Calculations on Ag3SeCl (space group R3) with r2SCAN+rVV10 yield an atomic volume of 22.1 Å^3/atom.

Calculations on LiBeN (space group P2_1/c) with r2SCAN+rVV10 yield an atomic volume of 7.9 Å^3/atom. When it is measured, the volume is 8.58 Å³/atom (diffraction).

Calculations on CsCdP (space group P6_3/mmc) with r2SCAN+rVV10 yield an atomic volume of 32.0 Å^3/atom.

Calculations on PrMnNi4 (space group F-43m) with DFT-r2SCAN yield an atomic volume of 14.3 Å^3/atom.

With r2SCAN+rVV10, we obtain for Co(OH)F (space group Pmn2_1) an atomic volume of 8.8 Å^3/atom.

With DFT-r2SCAN, we obtain for filled skutterudite LaFe4P12 an atomic volume of 14.0 Å^3/atom. When it is measured, the volume is 14.13 Å³/atom (diffraction).

Calculations on wurtzite MgTe (space group P63mc) with DFT-HSE06 yield an atomic volume of 33.8 Å^3/atom. When it is measured, the volume is 33.00 Å³/atom (diffraction).

Calculations on NiCrO3 (space group R-3) with DFT-r2SCAN yield an atomic volume of 9.4 Å^3/atom.